Calculated properties

monoclinic Cd4Se3Te (Pm)
functional: GGA-PBEsol
volume: 30 Å³/atom

CdTe (R3m)
functional: Stillinger-Weber (force field)
volume: 34 Å³/atom
experiment: CdTe (F-43m): volume 34.01 Å³/atom (diffraction)

orthorhombic MoScN3 (Ama2)
functional: GGA-PBEsol
volume: 13 Å³/atom

Zn5S3Te2 (C2)
functional: GGA-PBEsol
volume: 22 Å³/atom

rhombohedral GST-124 (GeSb2Te4) (R3m), biaxially strained by -2% in the (0001) plane
functional: rVV10
volume: 33 Å³/atom

triclinic MnAsSe4 (P-1)
functional: r²SCAN+rVV10
volume: 22 Å³/atom

tetragonal Be2SSe (P-4m2)
functional: r²SCAN
volume: 16 Å³/atom

orthorhombic Mg3HgTe4 (Amm2), [001] axis strained uniaxially by -2%
functional: r²SCAN
volume: 34 Å³/atom

tetragonal Ge3Si (P-4m2), P = 2 GPa
functional: Tersoff (force field)
volume: 21 Å³/atom

monoclinic AgCrTe4 (P2/m)
functional: PET-OMat-S (machine-learned potential)
remark: not the ground state
volume: 28 Å³/atom

CaSn2 (P-3m1), +3% uniaxial strain along [11-20]
functional: r²SCAN
volume: 31 Å³/atom

orthorhombic RhIr3Ti2Ta2 (Fmmm)
functional: MACE-MPA-0 (machine-learned potential)
volume: 16 Å³/atom

monoclinic GaAlFe4Zr4 (C2/m)
functional: HISS
volume: 16 Å³/atom

monoclinic In2BAlSb4 (Pm)
functional: GGA-PBEsol
volume: 29 Å³/atom

tetragonal Ca2Ba2P2O (I4/mmm)
functional: MACE-MPA-0 (machine-learned potential)
volume: 26 Å³/atom

TeSe2 (P41212)
functional: r²SCAN
volume: 32 Å³/atom

β-cristobalite silicon(IV) oxide (I-42d), biaxially strained by +1.6% in the (001) plane
functional: r²SCAN
volume: 15 Å³/atom
experiment: unstrained SiO2 (P3121): volume 12.58 Å³/atom (diffraction)

rhombohedral Zn3BeS3Se (R3m)
functional: GGA-PBEsol
volume: 19 Å³/atom

GeS2 (P42/nmc)
functional: PET-OMat-S+D3(BJ) (machine-learned potential)
volume: 22 Å³/atom
experiment: GeS2 (I-42d): volume 22.88 Å³/atom (diffraction)

trigonal Ga2Rh2Ge (P-3m1)
functional: HISS
volume: 15 Å³/atom

tetragonal BiLuYO2 (I4mm)
functional: HSE
volume: 20 Å³/atom

tetragonal tricesium hexafluoroscandate (Cs3ScF6) (I4/m)
functional: GGA-PBEsol
volume: 21 Å³/atom

orthorhombic TaHfB2 (Amm2)
functional: GGA-PBEsol
volume: 12 Å³/atom

PtSiGe (Pmn21)
functional: TPSS
volume: 17 Å³/atom